Calculated properties

We ran HSE on trigonal WNb₂AlC₂ (#156) and found that its mean density of states in a window of roughly ±0.4 eV centred on EF is 0.346 states/eV per atom.
When monoclinic NiPtPd₈Bi₂ (#12) is calculated with GGA-PBEsol, the mean density of states in a window of roughly ±0.4 eV centred on EF is 0.887 states/eV per atom.
We ran TASK on HfSi2GeSe8 (Cmm2) and found that its mean density of states in a window of roughly ±0.4 eV centred on EF is 0.247 states/eV per atom.
When rhombohedral NbW₃O₈ (#160) is calculated with r2SCAN+D3(BJ), the mean density of states in a window of roughly ±0.4 eV centred on EF is 0.120 states/eV per atom and the frequency of the highest optical mode at Γ in the computed cell is 741.5 cm⁻¹.
When InTe (Fm-3m) is calculated with LDA, the mean density of states in a window of roughly ±0.4 eV centred on EF is 0.428 states/eV per atom.
We ran r²SCAN on CoCu7 (Fmmm) and found that its mean density of states in a window of roughly ±0.4 eV centred on EF is 0.359 states/eV per atom, its frequency of the highest optical mode at Γ in the computed cell is 268.2 cm⁻¹ and its maximum local spin moment is 1.904 Bohr magnetons.
When spinel MgV₂O₄ (#227) (uniaxial ε_[001] = +1.6%, ε⊥ = 0) is calculated with MS-B86bl (remark: not the ground state), the mean density of states in a window of roughly ±0.4 eV centred on EF is 0.489 states/eV per atom, the spin polarisation of the electronic states near the Fermi level is 99.64 % and the maximum local spin moment is 1.864 Bohr magnetons. Experiment gives MgV2O4 (Fd-3m) an ordered moment of 0.47 μB (for V, the component along c, at a low temperature, by neutron diffraction, on a single crystal).
When NbZr4TiN6 (P4mm) is calculated with r2SCAN+D3(BJ)-ATM, the mean density of states in a window of roughly ±0.4 eV centred on EF is 0.363 states/eV per atom.
When orthorhombic Ti₃NiPd₂Ge₃ (#38) is calculated with r²SCAN, the mean density of states in a window of roughly ±0.4 eV centred on EF is 0.598 states/eV per atom, the frequency of the highest optical mode at Γ in the computed cell is 281.8 cm⁻¹ and the energy relative to the composition-weighted average of TiPdGe and TiNiGe in their P6̄2m forms is 2.759 meV/atom.
We ran AM05 on trigonal Ti₂CrN (#164) and found that its mean density of states in a window of roughly ±0.4 eV centred on EF is 0.820 states/eV per atom and its maximum local spin moment is 1.769 Bohr magnetons.
We ran HISS on Ba2Ga3Si (P6/mmm) (-1% biaxial strain in the (11-20) plane) and found that its mean density of states in a window of roughly ±0.4 eV centred on EF is 0.344 states/eV per atom, its strain energy per atom is 2.119 meV/atom and its mean in-plane normal stress in the tension-positive convention is -1.222 GPa.
We ran GGA-PBEsol on orthorhombic PbGe₅Si₂ (#25) and found that its mean density of states in a window of roughly ±0.4 eV centred on EF is 0.075 states/eV per atom.